{"formula": "NiSi", "sg": "P213", "case": "on the lattice of RuSi", "xc": "MACE-MPA-0 (machine-learned potential)", "incompressibility [GPa]": 62, "experimental value": "unstrained NiSi (P213): bulk modulus 161 GPa (powder, diamond anvil cell XRD at room temperature)"}
{"formula": "ScInN2", "sg": "R-3m", "xc": "DFT-PBE", "incompressibility [GPa]": 179}
{"formula": "Cs2TeI6", "sg": "Fm-3m", "xc": "DFT-PBEsol", "incompressibility [GPa]": 12}
{"formula": "AuNi3", "sg": "Pmmm", "xc": "EAM (force field)", "incompressibility [GPa]": 137}
{"formula": "Sb4TeSe", "sg": "P-3m1", "xc": "SevenNet-0 (machine-learned potential)", "incompressibility [GPa]": 35}
{"formula": "SnGeTe2", "sg": "Pm", "xc": "PET-OMat-S (machine-learned potential)", "incompressibility [GPa]": 31}
{"formula": "Ga5In3N8", "sg": "P3m1", "xc": "DFT-PBE", "incompressibility [GPa]": 146}
{"formula": "L12 TaIr3", "xc": "DFT-r2SCAN", "incompressibility [GPa]": 352}